DFT results

BaCoO$_6$Si (P312, No. 149)
functional: SevenNet-l3i5 (machine-learned potential)
remark: not the ground state
G$_H$: 26.71 GPa
polycrystalline Young's modulus (Hill): 72.35 GPa
C11: 141.9 GPa
C12: 79.83 GPa
C13: 56.06 GPa
C33: 99.62 GPa

ordered ZnSn$_{0.5}$Si$_{0.5}$SbP (P1, No. 1)
functional: PET-MAD-S 1.6 (machine-learned potential)
G$_H$: 35.25 GPa
polycrystalline Young's modulus (Hill): 88.39 GPa
highest phonon frequency at q = 0 for the cell used in the calculation: 421.8 cm⁻¹
ΔH$_{mix}$ relative to Zn$_2$SnSiP$_4$ (I$\bar{4}$) and Zn$_2$SnSiSb$_4$ (I$\bar{4}$): 37.30 meV atom⁻¹
Poisson's ratio (Hill): 0.254
longitudinal acoustic velocity (polycrystalline average): 4.665 km/s

NNiZr$_3$ (Cmcm, No. 63)
functional: PET-OMAD-S (machine-learned potential)
G$_H$: 64.26 GPa
polycrystalline Young's modulus (Hill): 168.3 GPa
highest phonon frequency at q = 0 for the cell used in the calculation: 509.3 cm⁻¹
Poisson's ratio (Hill): 0.309
longitudinal acoustic velocity (polycrystalline average): 5.646 km/s
transverse wave speed c$_T$ in a polycrystalline solid: 2.965 km/s

Cd3HgZn2Te3Se3 (Cm)
functional: Stillinger-Weber (force field)
G$_H$: 23.97 GPa
polycrystalline Young's modulus (Hill): 62.45 GPa
highest phonon frequency at q = 0 for the cell used in the calculation: 291.4 cm⁻¹
ΔH$_{mix}$ relative to Cd$_3$HgZn$_2$Te$_6$ (Cm) and Cd$_3$HgZn$_2$Se$_6$ (Cm): 4.967 meV atom⁻¹
Poisson's ratio (Hill): 0.303
longitudinal acoustic velocity (polycrystalline average): 3.708 km/s

Ga2AlNSb2 (Imm2)
functional: PET-OMat-S (machine-learned potential)
G$_H$: 32.33 GPa
polycrystalline Young's modulus (Hill): 83.59 GPa
Poisson's ratio (Hill): 0.293
longitudinal acoustic velocity (polycrystalline average): 4.528 km/s
transverse wave speed c$_T$ in a polycrystalline solid: 2.451 km/s
θ$_D$ from elastic constants: 291.5 K

MoPtS$_3$Te (P3m1, No. 156)
functional: rVV10
G$_H$: 24.68 GPa
polycrystalline Young's modulus (Hill): 62.70 GPa
C11: 128.0 GPa
C12: 32.36 GPa
C13: 23.42 GPa
C33: 46.48 GPa

BrIK (C2/m, No. 12)
functional: PET-OMAD-S (machine-learned potential)
G$_H$: 2.41 GPa
polycrystalline Young's modulus (Hill): 6.72 GPa
highest phonon frequency at q = 0 for the cell used in the calculation: 183.7 cm⁻¹
ΔH$_{mix}$ relative to KBr$_2$ (C2/m) and KI$_2$ (C2/m): -37.40 meV atom⁻¹
Poisson's ratio (Hill): 0.396
longitudinal acoustic velocity (polycrystalline average): 2.124 km/s

ordered In$_{0.4}$Ga$_{0.6}$As$_{0.4}$Sb$_{0.6}$ (R3m, No. 160)
functional: PBEsol
G$_H$: 26.78 GPa
polycrystalline Young's modulus (Hill): 68.53 GPa
C11: 89.82 GPa
C12: 34.58 GPa
C13: 28.80 GPa
C33: 102.8 GPa

AlGaSe$_3$ (Cc, No. 9)
functional: SevenNet-l3i5 (machine-learned potential)
G$_H$: 9.81 GPa
polycrystalline Young's modulus (Hill): 25.80 GPa
highest phonon frequency at q = 0 for the cell used in the calculation: 408.0 cm⁻¹
ΔH$_{mix}$ relative to Ga$_2$Se$_3$ (I41md) and Al$_2$Se$_3$ (I41md): 0.010 meV atom⁻¹
Poisson's ratio (Hill): 0.316
longitudinal acoustic velocity (polycrystalline average): 3.093 km/s

AgNiRuTa (Pmmm, No. 47)
functional: MACE-MPA-0 (machine-learned potential)
G$_H$: 74.90 GPa
polycrystalline Young's modulus (Hill): 201.0 GPa
Poisson's ratio (Hill): 0.342
longitudinal acoustic velocity (polycrystalline average): 4.954 km/s
transverse wave speed c$_T$ in a polycrystalline solid: 2.429 km/s
θ$_D$ from elastic constants: 331.8 K

PtSeSn (Pca2$_1$, No. 29)
functional: PBEsol
G$_H$: 59.83 GPa
polycrystalline Young's modulus (Hill): 154.4 GPa
Poisson's ratio (Hill): 0.290
longitudinal acoustic velocity (polycrystalline average): 4.374 km/s
transverse wave speed c$_T$ in a polycrystalline solid: 2.377 km/s

Ru3As2P10 (P1)
functional: SevenNet-l3i5 (machine-learned potential)
G$_H$: 46.20 GPa
polycrystalline Young's modulus (Hill): 124.1 GPa
highest phonon frequency at q = 0 for the cell used in the calculation: 443.9 cm⁻¹
ΔH$_{mix}$ relative to RuP$_4$ (P$\bar{1}$) and RuAs$_4$ (P$\bar{1}$): 24.71 meV atom⁻¹
Poisson's ratio (Hill): 0.343
longitudinal acoustic velocity (polycrystalline average): 6.122 km/s

CuKO$_2$Rb$_2$ (I4/mmm, No. 139)
functional: PBEsol
G$_H$: 11.57 GPa
polycrystalline Young's modulus (Hill): 30.91 GPa
C11: 54.56 GPa
C12: 10.08 GPa
C13: 17.00 GPa

Ba$_3$CdO$_4$ (Cmmm, No. 65)
functional: SOGGA
G$_H$: 26.13 GPa
polycrystalline Young's modulus (Hill): 69.34 GPa
Poisson's ratio (Hill): 0.327
longitudinal acoustic velocity (polycrystalline average): 3.947 km/s
transverse wave speed c$_T$ in a polycrystalline solid: 2.001 km/s

Al$_3$Y$_2$Zn (P6$_3$/mmc, No. 194)
functional: PET-OMAD-S (machine-learned potential)
G$_H$: 47.85 GPa
polycrystalline Young's modulus (Hill): 117.5 GPa
C11: 143.7 GPa
C12: 34.02 GPa
C13: 42.63 GPa
C33: 122.5 GPa

Ga$_3$PtY$_2$ (Cm, No. 8)
functional: PET-OMAD-S (machine-learned potential)
G$_H$: 42.10 GPa
polycrystalline Young's modulus (Hill): 109.5 GPa
Poisson's ratio (Hill): 0.300
longitudinal acoustic velocity (polycrystalline average): 4.209 km/s
transverse wave speed c$_T$ in a polycrystalline solid: 2.249 km/s
θ$_D$ from elastic constants: 278.6 K

AsLiZn (P6$_3$mc, No. 186)
functional: PET-OMAD-S (machine-learned potential)
G$_H$: 33.71 GPa
polycrystalline Young's modulus (Hill): 85.25 GPa
C11: 111.5 GPa
C12: 59.73 GPa
C13: 22.24 GPa
C33: 115.2 GPa

MgO$_3$Si (R32, No. 155)
functional: PBEsol
G$_H$: 127.2 GPa
polycrystalline Young's modulus (Hill): 318.0 GPa
C11: 372.6 GPa
C12: 148.3 GPa
C13: 104.5 GPa
experimental value: MgO3Si (bridgmanite (perovskite)): shear modulus 175 GPa (polycrystal, 298 K, Brillouin scattering); MgO3Si (phase not stated): Young's modulus 90 GPa (ceramic)

ordered ZnS$_{0.8}$Te$_{0.2}$ (P3m1, No. 156)
functional: MACE-MPA-0 (machine-learned potential)
G$_H$: 25.54 GPa
polycrystalline Young's modulus (Hill): 67.08 GPa
C11: 94.17 GPa
C12: 45.19 GPa
C13: 35.60 GPa
C33: 118.6 GPa

MgCu2SiS2Te2 (C2)
functional: PBEsol
G$_H$: 24.10 GPa
polycrystalline Young's modulus (Hill): 64.52 GPa
highest phonon frequency at q = 0 for the cell used in the calculation: 460.0 cm⁻¹
Poisson's ratio (Hill): 0.339
longitudinal acoustic velocity (polycrystalline average): 4.613 km/s
transverse wave speed c$_T$ in a polycrystalline solid: 2.279 km/s

Al$_2$As$_2$In$_3$N$_3$ (R3m, No. 160)
functional: PET-OMat-S (machine-learned potential)
G$_H$: 26.61 GPa
polycrystalline Young's modulus (Hill): 72.08 GPa
C11: 108.5 GPa
C12: 59.80 GPa
C13: 63.48 GPa
C33: 169.5 GPa

AuSbTe (C2/c)
functional: PET-OMat-S (machine-learned potential)
G$_H$: 19.98 GPa
polycrystalline Young's modulus (Hill): 50.07 GPa
Poisson's ratio (Hill): 0.253
longitudinal acoustic velocity (polycrystalline average): 2.594 km/s
transverse wave speed c$_T$ in a polycrystalline solid: 1.492 km/s
θ$_D$ from elastic constants: 163.4 K

hexagonal SeZn, at 4 gigapascals
functional: PBEsol
G$_H$: 27.35 GPa
polycrystalline Young's modulus (Hill): 73.86 GPa
C11: 120.6 GPa
C12: 67.84 GPa
C13: 54.76 GPa
experimental value: SeZn (F-43m) at ambient pressure: shear modulus 29.1 GPa, Young's modulus 70 GPa (polycrystal, CVD)

CdSbSe$_3$ (R$\bar{3}$, No. 148)
functional: MACE-MPA-0+D3(BJ) (machine-learned potential)
G$_H$: 11.21 GPa
polycrystalline Young's modulus (Hill): 29.81 GPa
C11: 70.16 GPa
C12: 30.87 GPa
C13: 12.92 GPa
C33: 33.73 GPa

Ru$_2$SbTa (P4/mmm, No. 123)
functional: PET-MAD-S 1.6 (machine-learned potential)
G$_H$: 57.10 GPa
polycrystalline Young's modulus (Hill): 156.8 GPa
C11: 263.4 GPa
C12: 187.1 GPa
C13: 145.5 GPa
C33: 371.6 GPa

Cd$_5$PbTe$_6$ (R3, No. 146)
functional: SevenNet-0 (machine-learned potential)
G$_H$: 7.80 GPa
polycrystalline Young's modulus (Hill): 21.71 GPa
C11: 43.54 GPa
C12: 28.82 GPa
C13: 26.19 GPa
C33: 50.02 GPa

BaO$_3$Pd (R$\bar{3}$, No. 148)
functional: PET-OMat-S (machine-learned potential)
G$_H$: 23.76 GPa
polycrystalline Young's modulus (Hill): 65.44 GPa
C11: 138.7 GPa
C12: 104.7 GPa
C13: 58.96 GPa
C33: 104.1 GPa

CdSb$_4$SeTl$_4$ (R3m, No. 160)
functional: SevenNet-l3i5 (machine-learned potential)
G$_H$: 7.60 GPa
polycrystalline Young's modulus (Hill): 21.20 GPa
C11: 42.95 GPa
C12: 28.59 GPa
C13: 27.53 GPa
C33: 50.50 GPa

GeLi$_2$O$_3$ (Cc, No. 9)
functional: MACE-MPA-0+D3(BJ) (machine-learned potential)
G$_H$: 38.81 GPa
polycrystalline Young's modulus (Hill): 99.95 GPa
Poisson's ratio (Hill): 0.288
longitudinal acoustic velocity (polycrystalline average): 6.122 km/s
transverse wave speed c$_T$ in a polycrystalline solid: 3.342 km/s
θ$_D$ from elastic constants: 503.4 K

Eu$_6$STe$_5$ (C2/m, No. 12)
functional: MACE-MPA-0 (machine-learned potential)
G$_H$: 25.26 GPa
polycrystalline Young's modulus (Hill): 62.58 GPa
Poisson's ratio (Hill): 0.238
longitudinal acoustic velocity (polycrystalline average): 3.337 km/s
transverse wave speed c$_T$ in a polycrystalline solid: 1.955 km/s
θ$_D$ from elastic constants: 201.0 K

HfV$_4$W (F$\bar{4}$3m, No. 216)
functional: PET-OMat-S (machine-learned potential)
G$_H$: 32.22 GPa
polycrystalline Young's modulus (Hill): 91.00 GPa
C11: 222.7 GPa
C12: 148.2 GPa
C44: 29.22 GPa
Poisson's ratio (Hill): 0.412

As$_6$BiPRu$_4$ (Cm, No. 8)
functional: PBEsol
G$_H$: 105.3 GPa
polycrystalline Young's modulus (Hill): 258.9 GPa
highest phonon frequency at q = 0 for the cell used in the calculation: 350.9 cm⁻¹
ΔH$_{mix}$ relative to Ru$_2$As$_3$P (Pm) and Ru$_2$As$_3$Bi (Pm): 13.19 meV atom⁻¹
Poisson's ratio (Hill): 0.230
longitudinal acoustic velocity (polycrystalline average): 5.812 km/s